{"formula": "Hf₂SnS₆", "sg": "P-3m1", "xc": "rVV10", "E_form [eV atom⁻¹]": -1.30}
{"formula": "CaMgSeS", "sg": "Amm2", "xc": "MACE-MPA-0 (machine-learned potential)", "remark": "without LO-TO splitting", "highest optical phonon frequency at Γ [cm⁻¹]": 317}
{"formula": "CrB-type YGe", "sg": "Cmcm", "xc": "SevenNet-l3i5 (machine-learned potential)", "min. optical phonon freq. at Γ (imag. as negative) [cm⁻¹]": 63.91}
{"formula": "BeZnSi₂Bi₄", "sg": "I-4", "xc": "PET-MAD-S 1.6 (machine-learned potential)", "C44 [GPa]": 33.12, "ν_H": 0.265, "longitudinal acoustic velocity (polycrystalline average) [km/s]": 3.412, "transverse sound velocity v_t of the polycrystalline aggregate [km/s]": 1.929, "Debye temperature Θ_D from the average sound velocity [K]": 207.8}
{"formula": "MgAg₂SnS₄", "sg": "I-4", "xc": "vdW-DF3-opt2", "E_form [eV atom⁻¹]": -0.64}
{"formula": "CrSnO2", "sg": "P63/mmc", "case": "+1.5% biaxial strain in the (11-20) plane, other dimensions held", "xc": "PBEsol", "theoretical energy gap [eV]": 0.00}
{"formula": "InAl₂P₂Sb", "sg": "Cm", "xc": "PBEsol", "average volume per atom [Å³ per atom]": 24.6}
{"formula": "2H-WSe2", "sg": "P63/mmc", "case": "-1% uniaxial strain along [0001]", "experiment": "unstrained WSe2 (P63/mmc): highest zone-centre phonon = 310 cm⁻¹ (resonant Raman scattering)", "xc": "rev-vdW-DF2", "remark": "without LO-TO splitting", "highest optical phonon frequency at Γ [cm⁻¹]": 301}
{"formula": "zincblende magnesium telluride", "experiment": "band gap = 3.4 eV (zincblende, direct, low temperature)", "xc": "AM05", "theoretical energy gap [eV]": 2.52}
{"formula": "TiRh₇", "sg": "Fm-3m", "xc": "MACE-MPA-0 (machine-learned potential)", "average volume per atom [Å³ per atom]": 14.3}
{"formula": "YSc₃Cu₄", "sg": "P4/mmm", "xc": "r2SCAN+rVV10", "remark": "doubtful: it includes the strain energy of another functional's geometry", "E_form [eV atom⁻¹]": -0.25}
{"formula": "CaHfN₂", "sg": "I-42d", "xc": "r2SCAN", "remark": "doubtful: two programs disagree under PBEsol", "signed birefringence (n_ε − n_ω)": 0.056}
{"formula": "Na₃ClF₂", "sg": "P-3m1", "xc": "PET-MAD-S 1.6 (machine-learned potential)", "E_form [eV atom⁻¹]": -2.62}
{"formula": "YCuSSe", "sg": "Cmm2", "xc": "MACE-MPA-0 (machine-learned potential)", "min. optical phonon freq. at Γ (imag. as negative) [cm⁻¹]": 19.67}
{"formula": "delafossite AgAlO2", "sg": "R-3m", "experiment": "AgAlO2 (P63/mmc): volume = 11.09 Å³/atom (diffraction)", "xc": "r2SCAN", "average volume per atom [Å³ per atom]": 11.0}
{"formula": "Ca₃Sn₂PbTe₆", "sg": "C2/m", "case": "+0.5% biaxial strain in the (001) plane", "xc": "r2SCAN+SOC", "remark": "doubtful: the gap is so narrow that the bands may be crossed or inverted", "theoretical energy gap [eV]": 0.14}